Q: What does revTPSS give for Au1 Ir1 Ti6 (#200)?
A: The electronic DOS in a window of about ±0.2 eV centered on the Fermi energy is 1.203 states/eV per atom.

Task: estimate the HSE result for Ge3 Si1 (#156) (-1% uniaxial strain along [0001]).
Answer: calculated energy gap 0.54 eV

Task: estimate the GGA-PBE result for MgCrAs (Pnma).
Answer: atomic volume 17.2 Å³ per atom

Q: What does PBEsol+D3(BJ) give for Janus SnSSe (#156) (+0.5% biaxial strain in the (0001) plane)?
A: The effective mass of electrons is 0.26 m_e.

Task: estimate the r²SCAN result for O4 Pb1 W1 (#52).
Answer: atomic volume 14.1 Å³ per atom
In experiments on O4 Pb1 W1 (I41/a), the volume is 15.04 Å³/atom (290 K, diffraction).

Task: estimate the GGA-PBEsol result for IrNiCu (P3m1).
Answer: magnetization M 0.19 μ_B/atom

Task: estimate the PET-OMat-S (machine-learned potential) result for Al2 In1 La2 Sb1 (#44) (-3% biaxial strain in the (001) plane, other dimensions held).
Answer: E(ε) − E(0) 20.34 meV per atom and average in-plane normal stress (+ tensile, − compressive) -4.339 GPa

Q: What does GGA-PBEsol give for Cu2 In1 O4 Sc1 (#12)?
A: The average distance from the Sc site to its 6 nearest neighbors is 2.118 Å.

Task: estimate the GGA-PBEsol result for Al5P4As (R3m).
Answer: atomic volume 20.9 Å³ per atom

Q: What does GGA-PBE give for Si6CSn5 (Cm) (+2.4% uniaxial strain along [100])?
A: The atomic volume is 22.4 Å³ per atom.

Task: estimate the GGA-PBE result for Cu7 In1 O4 (#12).
Answer: directionally averaged hole effective mass (harmonic mean) 1.462 m_e, shear modulus (VRH average) 8.16 GPa, E_VRH 23.66 GPa, Voigt-Reuss-Hill Poisson ratio ν_VRH 0.451 and polycrystalline longitudinal sound velocity 3.941 km s⁻¹

Q: What does DFT-LDA give for Ag1 Al2 Cu1 (#187)?
A: The electronic DOS in a window of about ±0.2 eV centered on the Fermi energy is 0.255 states/eV per atom.